Simulation summary

As measured, unstrained BaAl2O4 (P6322) has a volume of 14.88 Å³/atom (diffraction). hexagonal barium monoaluminate (#182) (+0.75% uniaxial strain along [1-100]) was studied in B3LYP+SOC, where its average volume per atom equals 15 A^3/atom.